Simulation summary

formula	symmetry	system	theory	result	measured
Zn$_7$Mo	Fm-3m	-	DFT (r2SCAN)	volume 14 Å³ per atom	-
In$_4$ZnP$_4$S	R3m	gallium in an interstitial position	r2SCAN, against HSE06's band edges	ionization energy of the deepest defect level, measured from the nearer band edge 0.27 eV	-
cobalt diphosphide	P2$_1$/c	-	hybrid DFT (HSE06)	calculated direct band gap 0.77 eV	band gap = 0.34 eV (powder, temperature dependence of resistivity)
Fe7PtSe16	R-3	-	DFT (r2SCAN)	elastic shear modulus 94 GPa; Young's modulus E 222 GPa	-
Al4Sb3As	I-42m	-	r2SCAN+rVV10	elongation ratio of the Wulff shape 1.02; degree of flatness of the equilibrium particle shape 1; area fraction of the dominant facet family in the Wulff shape 58 %; average surface energy of the equilibrium crystal shape 0.813 J/m2; 5 nm particle formation energy -0.135 eV/atom; degree of sphericity of the equilibrium crystal habit 0.93	-
CaCu4Al8	I4/mmm	-	r2SCAN+rVV10	volume 15 Å³ per atom	-
Ba(BF4)(PF6)	P-62m	-	DFT (r2SCAN)	volume 15 Å³ per atom	-
V$_7$Ba$_8$O$_{22}$	C2/m	-	r2SCAN+U+rVV10	crystal density 5.49 g cm⁻³; energy above the lowest-energy combination of other phases -2 meV per atom	-
AlYC	Cmcm	(001) slab	r2SCAN+D4	work function Φ 3.5 eV	-
Ru2Ge3	Pbcn	interstitial Co	DFT (r2SCAN)	binding energy E$_b$ of one inserted Co atom -1.80 eV; volume occupied by a single inserted Co atom 9.1 Å^3; change in total magnetic moment of the cell on adding one Co atom 1 Bohr magnetons	-
Bi$_4$CaO$_9$	Cmc2$_1$	-	hybrid DFT (HSE06)	calculated direct band gap 1.17 eV; calculated band gap with SOC 1.11 eV	-
AuKCs$_2$Ge$_4$	Pmmn	-	DFT (r2SCAN)	crystal density 4.68 g cm⁻³; energy above the lowest-energy combination of other phases 14 meV per atom; crystal binding energy relative to isolated atoms 2.97 eV/atom	-